Lattice constant c: theory against experiment

### rhombohedral CaC6
| source | value | notes |
|---|---|---|
| measured | 13.572 Å | rhombohedral stage-1 graphite intercalation compound, hexagonal setting, quoted from earlier structure work |
| DFT (r2SCAN) | 13.38 Å | calculated |

### KNaLaNbO5 (P4/nmm)
| source | value | notes |
|---|---|---|
| measured | 8.271 Å | 295 K, powder XRD |
| measured | 8.28 Å | diffraction |
| hybrid DFT (HSE06) | 8.306 Å | calculated |
| DFT (r2SCAN) | 8.272 Å | calculated |

### stannite-type Cu2ZnSnS4
| source | value | notes |
|---|---|---|
| measured | 10.837 Å | powder X-ray diffraction |
| measured | 10.848 Å | kesterite, powder, X-ray diffraction |
| measured | 10.856 Å | single crystal, single-crystal diffraction |
| DFT (PBEsol) | 10.77 Å | calculated |
| hybrid DFT (HSE06) | 10.94 Å | calculated |
| DFT (PBE) | 10.96 Å | calculated |

### NiAs-type CrTe (P63/mmc)
| source | value | notes |
|---|---|---|
| measured | 6.19 Å | 295 K, X-ray diffraction |
| measured | 6.21 Å | NiAs type (B8) |
| measured | 6.22 Å | NiAs type |
| measured | 6.15 Å | NiAs type |
| DFT (PBE) | 6.262 Å | calculated |
| DFT (PBEsol) | 5.93 Å | calculated |
| DFT (r2SCAN) | 6.439 Å | calculated |

### Ta5Ga3 (I4/mcm)
| source | value | notes |
|---|---|---|
| measured | 5.112 Å | single crystal, 293 K, single-crystal X-ray diffraction |
| DFT (r2SCAN) | 5.096 Å | calculated |

### hexagonal HfRuP
| source | value | notes |
|---|---|---|
| measured | 3.753 Å | powder X-ray diffraction |
| DFT (r2SCAN) | 3.783 Å | calculated |
| DFT (PBEsol) | 3.748 Å | calculated |

### NdAuPb (P63/mmc)
| source | value | notes |
|---|---|---|
| measured | 7.628 Å | CaIn2 type, X-ray powder diffraction |
| DFT (PBEsol) | 7.152 Å | calculated |

### YMo6Se8 (R-3)
| source | value | notes |
|---|---|---|
| measured | 11.78 Å | rhombohedral, hexagonal axes |
| DFT (r2SCAN) | 11.82 Å | calculated |